Simulation summary

| Crystal | Symmetry | Method | Result | experimental value |
|---|---|---|---|---|
| MnFeSiO4 | Cmc2_1 | DFT-HSE06 | Eg^HSE06 2.79 eV | - |
| Li4PdO3 | Pmmm | DFT-r2SCAN | heat of formation -1.6 eV atom⁻¹ | - |
| MgAlCrO4 | Imma | r2SCAN+U | mass per unit volume 4.08 g/cm3; E_hull (compound itself excluded from the hull) 31 meV/atom | - |
| SrTi2Sb2O | P4/mmm | DFT-r2SCAN | maximum on-site magnetic moment 0.46 μ_B; μ0M 0.00 T; spin polarization ratio at the Fermi energy (absolute value) 0.0 %; energy gain of the FM state over the most stable alternative spin configuration -26 meV per magnetic atom | - |
| LiFe2O3 | Cc | r2SCAN+U | mass per unit volume 4.21 g/cm3; E_hull (compound itself excluded from the hull) 27 meV/atom | - |
| K2NaAlAs2 | Ibam | DFT-r2SCAN | computed direct band gap 1.90 eV | - |
| Ni2TaTe2 | Pnma | r2SCAN+rVV10 | Ni d-band mismatch vs. Pd (occupied states) 0.47 eV | - |
| V4SnC3 | P6_3/mmc | DFT-PBE | heat of formation -0.4 eV atom⁻¹ | - |
| thallium monobromide | R-3 | r2SCAN+rVV10 | heat of formation -0.9 eV atom⁻¹ | TlBr (Pm-3m): formation enthalpy -41.4 kcal/mol (single crystal, 298 K) |
| FeBr2F | P4_2/mmc | r2SCAN+rVV10 | magnetic moment per atom 0.0 μB per atom | - |
| Zr2Ge | I4/mmm | DFT-r2SCAN | mean atomic volume 20 A^3/atom | - |
| (H2S)(Br2) | Imm2 | DFT-HSE06 | computed direct band gap 1.98 eV | - |
| ZnAlAsTe | Cm | r2SCANh | magnetic moment per atom 0.0 μB per atom | - |
| ThFeNi4 | Cmmm | DFT-r2SCAN | magnetic moment per atom 0.6 μB per atom | - |
| Rb2AgLaBr6 | Fm-3m | DFT-HSE06 | computed direct band gap 5.01 eV; mass per unit volume 3.88 g/cm3; E_hull (compound itself excluded from the hull) 60 meV/atom | - |
| BiCdO2I | C2/m | r2SCAN+rVV10 | computed bandgap energy 2.9 eV | BiCdO2I (alloy, I4/mmm): band gap 2.52 eV (nanostructure, optical absorption edge) |
| Mn2TlAsTe | P3m1 | r2SCAN+rVV10 | magnetic moment per atom 0.0 μB per atom | - |
| CsBiTe2 | P63/mmc | r2SCAN+rVV10 | computed bandgap energy 1.4 eV | - |
| (SBr3)(SO3Cl) | P-1 | r2SCAN+D4 | mass per unit volume 2.91 g/cm3; E_hull (compound itself excluded from the hull) 35 meV/atom | - |
| silver indium disulfide | P3m1 | r2SCAN+rVV10 | computed bandgap energy 1.2 eV | AgInS2 (chalcopyrite, I-42d): band gap 1.87 eV (direct) |
| Li2SrTiO4 | I-42m | r2SCANh | computed direct band gap 6.26 eV; mass per unit volume 3.71 g/cm3; E_hull (compound itself excluded from the hull) 8 meV/atom | - |
| CoNi5 | P-62m | DFT-r2SCAN | mean atomic volume 11 A^3/atom | - |
| Tl3CrO4 | Fmm2 | r2SCAN+U | maximum on-site magnetic moment 0.76 μ_B; μ0M 0.08 T; spin polarization ratio at the Fermi energy (absolute value) 60 %; energy gain of the FM state over the most stable alternative spin configuration 0.0 meV per magnetic atom | - |
| SrH3BO4 | Cc | r2SCAN+rVV10 | magnetic moment per atom 0.0 μB per atom | - |
| SnP2O6 | C2 | DFT-PBE | mass per unit volume 1.87 g/cm3; E_hull (compound itself excluded from the hull) 21 meV/atom; cohesive energy 5.15 eV atom⁻¹ | SnP2O6 (amorphous): density 3.38 g/cm³ (296 K) |
| Cd3ZnSe4 | I-42m | r2SCAN+rVV10 | bulk modulus K 57 GPa | - |
| Ba2Ca3Y4O11 | C2/m | DFT-PBE | magnetic moment per atom 0.0 μB per atom | - |
| NaCl-type indium monoantimonide | - | DFT-r2SCAN | magnetic moment per atom 0.0 μB per atom | - |
| SrAl4 | I4/mmm | DFT-r2SCAN | mass per unit volume 2.92 g/cm3; E_hull (compound itself excluded from the hull) -68 meV/atom; cohesive energy 3.49 eV atom⁻¹; electronic DOS g(EF) 0.25 per eV per atom | density 2.948 g/cm³ (X-ray density) |
| K4NaAs2 | R-3m | r2SCAN+rVV10 | heat of formation -0.5 eV atom⁻¹ | - |
| PbSn2BrF5 | Cm | an optimally tuned hybrid (PBE-based, with a spin-orbit correction) | computed energy difference ΔEg between the smallest direct and fundamental band gaps using the optimally tuned (OT) hybrid 0.34 eV | - |
| CsYCdSe3 | Cmcm | HSEsol | computed bandgap energy 3.1 eV | optical gap 2.54 eV (for light along the 11.1 Å axis, at an unstated temperature, by optical absorption, on a single crystal) |